Calculated properties

## Na4CrO5 (No. 2)
r2SCAN+U results
crystallographic density D_x: 2.34 g/cm3
energy relative to competing phases: 29 meV atom⁻¹

## NiAuSb2 (No. 164)
RPBE results
remark: on (10−10)
PZC (RPBE): -0.28 V
RPBE electric double-layer capacitance: 15.4 μF/cm²

## Cu2Au3 (No. 139)
DFT-r2SCAN results
V/N: 15.2 Å3/atom

## PbZr2O2 (No. 139)
DFT-PBEsol results
calculated bandgap energy: 0.00 eV

## Ti3SnO8 (No. 65)
derived from HSE06, and from the study of self-trapping (r2SCAN, with the carrier's self-interaction removed), with any spin-orbit correction results
calculated energy gap, corrected for any spin-orbit coupling, minus the depth of the self-trapped hole (STH) state measured from the VBM: 2.32 eV

## Ho2Nb3Si4 (No. 14)
DFT-r2SCAN results
formation energy from the elements: -0.89 eV per atom

## Rb2K3AuAs2 (No. 194)
DFT-r2SCAN results
crystallographic density D_x: 3.66 g/cm3
energy relative to competing phases: 2 meV atom⁻¹
cohesive energy E_c: 2.20 eV per atom

## SrMg2Sb2 (No. 164)
r2SCAN+rVV10 results
crystallographic density D_x: 4.20 g/cm3
energy relative to competing phases: -121 meV atom⁻¹
cohesive energy E_c: 3.17 eV per atom
lab value: density = 4.2 g/cm³ (Al2CaSi2 type, X-ray density)

## c-Zr3N4 (No. 220), hydrogen interstitial
DFT-r2SCAN results
remark: in a cell of 28 atoms
change in cell volume induced by one extra hydrogen atom: 7.8 Å^3

## Li2InBi (Fm-3m), (331) surface
r2SCAN+rVV10 results
remark: perhaps lowered by a distortion
surface energy: 0.52 J m⁻²

## GdScO3 (Pnma), ion: H, by: interstitial, directions: 1
a search for hops corrected in HSE06 (with a learned potential, which alone relaxed some or all structures) results
HSE06 migration barrier of interstitial H along the lowest-energy path: 0.501 eV

## KNaZnAs2O7 (No. 14)
DFT-r2SCAN results
V/N: 15.3 Å3/atom

## pyrochlore Sc2Si2O7
r2SCAN+rVV10 results
crystallographic density D_x: 4.30 g/cm3
energy relative to competing phases: 43 meV atom⁻¹
cohesive energy E_c: 6.88 eV per atom
lab value: density = 4.28 g/cm³ (pyrochlore)

## Ga18O19(AsO4)5(NO3) (No. 1)
HSEsol results
calculated E_g (with SOC): 4.19 eV
crystallographic density D_x: 5.28 g/cm3
energy relative to competing phases: 36 meV atom⁻¹

## Pd4Ag7Au (No. 2)
RPBE results
remark: relaxed again to a volume 9% larger than its try's
ΔE_OH* (RPBE): 0.86 eV
ΔE_OOH* (RPBE): 4.15 eV
E_ads(OH) − E_ads(OOH) (RPBE): -3.286 eV

## CdIn4Sb4Se (No. 160)
HSE06+D3 results
V/N: 32.4 Å3/atom

## Pd4Cu3Si (I4/mmm)
DFT-r2SCAN results
V/N: 13.2 Å3/atom

## RbYP2O7 (P21/c), (110) surface
DFT-r2SCAN results
surface energy: 0.50 J m⁻²

## Li2MoO4 (No. 70), spin polarization neglected
DFT-HSE06 results
V/N: 15.4 Å3/atom
lab value: Li2MoO4 (R-3): volume = 13.49 Å³/atom (150 K, diffraction)

## Ti4AlGe7 (No. 119)
r2SCAN+rVV10 results
formation energy from the elements: -0.48 eV per atom

## MoIrSi (No. 62)
DFT-r2SCAN results
formation energy from the elements: -0.57 eV per atom

## Ba4SbCl5 (Pmn21)
DFT-r2SCAN results
V/N: 33.9 Å3/atom

## CeRh2Au (No. 123), (111)-oriented surface
DFT-r2SCAN results
surface energy: 1.33 J m⁻²

## TaNbO2N2 (C2/m)
DFT-r2SCAN results
calculated bandgap energy: 2.33 eV

## ZrAuAl2 (P4/mmm), (212) surface
DFT-r2SCAN results
work function Φ: 4.13 eV

## SrNi4As2 (No. 136)
DFT-r2SCAN results
magnetic moment per atom: 0.00 μ_B/atom

## NaGaO2 (No. 166)
DFT-r2SCAN results
bulk modulus K: 137 GPa

## MgVO3 (No. 63)
HSE06, of the electrons alone, at long wavelengths results
RI: 1.724
Δn: 0.144

## PtGa (No. 194)
DFT-PBEsol results
bulk modulus K: 160 GPa

## ZnBe3Se4 (No. 215)
DFT-r2SCAN results
bulk modulus K: 76 GPa

## CaMgTi2O6 (No. 146)
G0W0 from r2SCAN results
calculated direct QP gap (G₀W₀+SOC): 5.83 eV
calculated energy of the minimum direct gap above E_g in G₀W₀ with SO coupling: 0.00 eV

## ordered Cu3PTe0.125Se2S1.875 (No. 1)
r2SCANh results
formation energy from the elements: -0.30 eV per atom